Computed values

Calculations on K₂ThSnSe₂S₂ [P2/m] with PBEsol yield a volume of 29.0 A^3/atom.
Calculations on HfCoNiSi3 [R3m] (+0.5% biaxial strain in the (0001) plane) with HSE06 yield a volume of 14.4 A^3/atom.
Calculations on MgCd₂Zn₂Te₅ [I4̄m2] with r2SCAN yield a volume of 32.2 A^3/atom.
With r2SCAN, we obtain for RuIr4 [R-3m] a volume of 14.1 A^3/atom.
Calculations on Li₂ZnBrCl₃ [Cm] with r2SCAN yield a volume of 23.9 A^3/atom.
With PBEsol, we obtain for ordered Cd₀.₇₅Mg₀.₂₅O [Pmmm] a volume of 12.2 A^3/atom.
Calculations on BaPtInSn₂ [Imm2] with optB88-vdW yield a volume of 28.7 A^3/atom.
With LDA, we obtain for Au₅Cu [P6̄2m] a volume of 15.9 A^3/atom.
Calculations on TiTaCo₂Si₂ [Amm2] (-2.4% (010) biaxial strain) with rev-vdW-DF2 yield a volume of 13.0 A^3/atom.
With r2SCAN, we obtain for Fe₃N [P6₃22] (remark: doubtful) a volume of 10.2 A^3/atom. Experimentally, it has a volume of 10.58 Å³/atom (diffraction).
Calculations on ScNb₂B₄ [Immm] with BEEF-vdW yield a volume of 10.8 A^3/atom.
With SevenNet-l3i5+D3(BJ) (machine-learned potential), we obtain for MgSnN2 [Cm] a volume of 14.0 A^3/atom.